Compound  Symmetry  System  Method  Remark  Result  lab value
shortite Na₂Ca₂C₃O₉  -  chlorine incorporated on the oxygen sublattice (Cl_O) (site 3 of 4), 11.1% Cl doping  r²SCAN  -  theoretical maximum gap around the Fermi energy 2.251 eV; theoretical HOMO-LUMO gap 2.251 eV  undoped Na2Ca2C3O9 (Amm2): optical gap 6.05 eV (powder, UV cutoff edge in diffuse reflectance)
orthorhombic Se3 Te1 Zn4  Pmm2  -  evGW0@PBEsol  -  theoretical maximum gap around the Fermi energy 2.093 eV; theoretical HOMO-LUMO gap 2.093 eV  -
trigonal Mg4 S5 Te3 Zn4  P3m1  -  HSE06  -  theoretical maximum gap around the Fermi energy 1.044 eV; theoretical HOMO-LUMO gap 1.044 eV  -
tetradymite-type Bi₂Te₂Se  -  iodine incorporated on the selenium sublattice (I_Se), site fraction 1/7  HSE06+D3(BJ)  -  theoretical maximum gap around the Fermi energy 0.587 eV; theoretical HOMO-LUMO gap 0.000 eV  undoped Bi2Te2Se (kawazulite, rhombohedral tetradymite-type, R-3m): band gap 0.28 eV (295 K, infrared transmission)
hexagonal Lu1 O6 Sc1 Y2  P-6m2  -  r2SCANh  -  theoretical maximum gap around the Fermi energy 4.499 eV; theoretical HOMO-LUMO gap 4.499 eV  -
rhombohedral Hg1 K2 P2 Rb2  R-3m  sulfur incorporated on the phosphorus sublattice (S_P), site fraction 1/8  PBEsol  -  theoretical maximum gap around the Fermi energy 0.614 eV; theoretical HOMO-LUMO gap 0.000 eV  -
tetragonal Ga2 Se2 Te1  I4₁md  antimony incorporated on the tellurium sublattice (Sb_Te), site fraction 1/6  HSE06  -  theoretical maximum gap around the Fermi energy 1.303 eV; theoretical HOMO-LUMO gap 1.303 eV; net spin magnetisation per cell 1 μB; largest on-site spin moment 0.383 μB  -
monoclinic Al1 Ga1 S1 Se2  Cc  neutral vacancy on the aluminum sublattice (V_Al), calculated in a cell of 30 atoms  PBE0-1/3  -  theoretical maximum gap around the Fermi energy 2.218 eV; theoretical HOMO-LUMO gap 2.218 eV; net spin magnetisation per cell 1 μB; largest on-site spin moment 0.383 μB  -
Ca2Bi2Se5  P-3m1  Cd substituting for Bi, 1 in 8  optB86b-vdW  -  theoretical maximum gap around the Fermi energy 1.002 eV; theoretical HOMO-LUMO gap 0.000 eV  -
InCrS3  -  Cl substituting for S (next to 1 Cr and 2 In) in a sheet, 1 in 12  HSEsol  doubtful  theoretical maximum gap around the Fermi energy 1.442 eV  -
triclinic Ag2 Ba1 Se3 Sn1 Te1  P1  iron incorporated on the tin sublattice (Fe_Sn), site fraction 1/4  HSE06  doubtful: the moment doesn't fit the electron count, so bands are partly filled on this k-mesh  theoretical maximum gap around the Fermi energy 0.734 eV; theoretical HOMO-LUMO gap 0.000 eV; net spin magnetisation per cell 4.762 μB; largest on-site spin moment 3.861 μB  -
monoclinic Cd2 Cs3 Pb2 Rb1  Pm  tin incorporated on the lead sublattice (Sn_Pb) (site 2 of 2), site fraction 1/8  r2SCAN+rVV10  -  theoretical maximum gap around the Fermi energy 0.397 eV; theoretical HOMO-LUMO gap 0.397 eV  -
monoclinic O7 Si2 V2  C2/m  gallium incorporated on the silicon sublattice (Ga_Si), site fraction 1/6  HSE06  doubtful  theoretical maximum gap around the Fermi energy 1.424 eV  -
Ba2UMnO6  Fm-3m  neutral Mn vacancy, 40-atom cell  TM  -  theoretical maximum gap around the Fermi energy 1.365 eV; theoretical HOMO-LUMO gap 0.000 eV  -
tetragonal zinc tantalate  P4₂/mnm  cadmium incorporated on the tantalum sublattice (Cd_Ta), site fraction 1/8  HSE06  -  theoretical maximum gap around the Fermi energy 2.811 eV; theoretical HOMO-LUMO gap 0.000 eV; net spin magnetisation per cell 3 μB; largest on-site spin moment 0.368 μB  undoped ZnTa2O6 (Pbcn): band gap 4.36 eV
cubic Al1 Cr1  Fd-3m  -  HSE06  -  theoretical maximum gap around the Fermi energy 0.225 eV; theoretical HOMO-LUMO gap 0.225 eV; largest on-site spin moment 3.348 μB  -
monoclinic S4 Se3 Sn4 Te1  Cm  bismuth incorporated on the tin sublattice (Bi_Sn) (site 3 of 3), site fraction 1/8  HSE06  -  theoretical maximum gap around the Fermi energy 0.551 eV; theoretical HOMO-LUMO gap 0.000 eV  -
Fr3K2AgSb2  R-3m  Te substituting for Sb, 1 in 8  PBEsol  -  theoretical maximum gap around the Fermi energy 0.585 eV; theoretical HOMO-LUMO gap 0.000 eV  -
orthorhombic Ga2 Ge3 Si31  Fmm2  middle impurity pair  HSE06  -  theoretical maximum gap around the Fermi energy 0.203 eV; theoretical HOMO-LUMO gap 0.000 eV  -
monoclinic S6 Se1 Sn4 Te1  Cm  neutral vacancy on the sulfur sublattice (V_S) (site 4 of 4), calculated in a cell of 24 atoms  RS-DDH  -  theoretical maximum gap around the Fermi energy 0.736 eV; theoretical HOMO-LUMO gap 0.736 eV  -
stannite Cu₂HgSiTe₄  I-42m  silver incorporated on the mercury sublattice (Ag_Hg), site fraction 1/5  HSE06  -  theoretical maximum gap around the Fermi energy 0.907 eV; theoretical HOMO-LUMO gap 0.000 eV  -
rh-indium sesquioxide  -  -  PBE0  -  theoretical maximum gap around the Fermi energy 3.533 eV; theoretical HOMO-LUMO gap 3.533 eV  optical gap 3.08 eV (rhombohedral (corundum-type), from the matched diffraction card and hexagonal indexing, powder, UV-visible absorption)
monoclinic Hg3 S8 Zn5  Pm  neutral vacancy on the sulfur sublattice (V_S) (site 2 of 8), calculated in a cell of 32 atoms  DD-RSH-CAM  -  theoretical maximum gap around the Fermi energy 2.440 eV; theoretical HOMO-LUMO gap 2.440 eV  -
InGa4Al3Se8  P3m1  Si substituting for Al (site 1 of 3), 1 in 12  HISS  doubtful  theoretical maximum gap around the Fermi energy 1.111 eV; net spin magnetisation per cell 0.500 μB; largest on-site spin moment 0.034 μB  -